Formula & Symmetry & Case & Theory & Remark & Result & lab value \\
\hline
epsilon-TiH$_{2}$ & I4/mmm, #139 & - & PBEsol & doubtful & electron-phonon resistivity at 300 K 23.8 uOhm cm & TiH2 (Fm-3m): resistivity 71 μΩ cm (polycrystal, 298 K, AC impedance at 10 Hz) \\
NaNCO & R3m, #160 & external pressure of 2.5 GPa & LDA & - & hole effective mass (harmonic mean over directions) 1.971 m_0 & - \\
Hf$_{2}$Si & I4/mcm, #140 & lattice fixed to that of Hf$_{2}$Ge & r2SCAN & - & ρλ figure of merit for c-axis transport 11.86 10⁻¹⁶ Ω m² & - \\
ZrWN & P3m1, #156 & - & PBEsol & doubtful & ab-plane electron-phonon resistivity at 300 K 20.68 uOhm cm; c-axis electron-phonon resistivity at 300 K 15.86 uOhm cm; electron-phonon coupling parameter 0.422; conduction-electron mean free path at 300 K 7.290 nm & - \\
InAl$_{2}$P$_{2}$As & I-4m2, #119 & lattice fixed to that of GaAl$_{2}$P$_{2}$As & PBEsol & - & calculated band gap 1.26 eV & - \\
Y$_{2}$ZnCu & Fm-3m, #225 & - & PBEsol & - & V/N 21.0 Å3/atom & - \\
Pb2ZnSTe2 & P-3m1 & - & PBEsol & without LO-TO splitting & highest-frequency Γ mode without LO–TO splitting 193 cm^-1 & - \\
BeWO4 & F-43m & - & r2SCAN & - & Debye temperature (elastic) 357.8 K & - \\
NaCl-type BaSe & - & under uniaxial strain of -1.5% in the [110] direction, other dimensions fixed & TASK & doubtful & electron band mass 0.41 m_0 & - \\
L11 NiCu & R-3m, #166 & - & PBEsol & doubtful & near-Fermi-level density of states (DOS, window half-width ≈ 0.2 eV) 0.865 states/eV per atom; spin polarization near E$_{F}$ -17.96 % & - \\
CSi3 & P-4m2 & - & PBEsol & without LO-TO splitting & highest-frequency Γ mode without LO–TO splitting 625 cm^-1 & - \\
γ-CuTi-type ZrAg & - & under uniaxial strain of +3.6% in the [110] direction, other dimensions fixed & PBEsol & - & electron-phonon coupling parameter 0.286; conduction-electron mean free path at 300 K 8.247 nm & - \\
HfWN & P3m1, #156 & - & r2SCAN & - & near-Fermi-level density of states (DOS, window half-width ≈ 0.2 eV) 0.304 states/eV per atom; avg. Fermi velocity v$_{F}$ 6.471 10⁵ m/s; G$_{Hill}$ 134.8 GPa; VRH Young's modulus 345.1 GPa; single-crystal elastic constant C11 447.8 GPa; single-crystal elastic constant C12 120.6 GPa & - \\
BN & F-43m, #216 & -1% (111) biaxial strain & PW91 & - & calculated band gap 4.51 eV & unstrained BN (cubic, F-43m): band gap 6.0 eV \\
Ti$_{2}$CS MAX phase & - & +1% (0001) biaxial strain & r2SCAN & - & near-Fermi-level density of states (DOS, window half-width ≈ 0.2 eV) 0.271 states/eV per atom; energy relative to the unstrained structure 3.098 meV atom⁻¹; ⟨σ$_{∥}$⟩ (tension positive) 3.853 GPa & - \\
BAlP$_{2}$ & P-4m2, #115 & - & GLLB-SC & - & calculated band gap 1.21 eV & - \\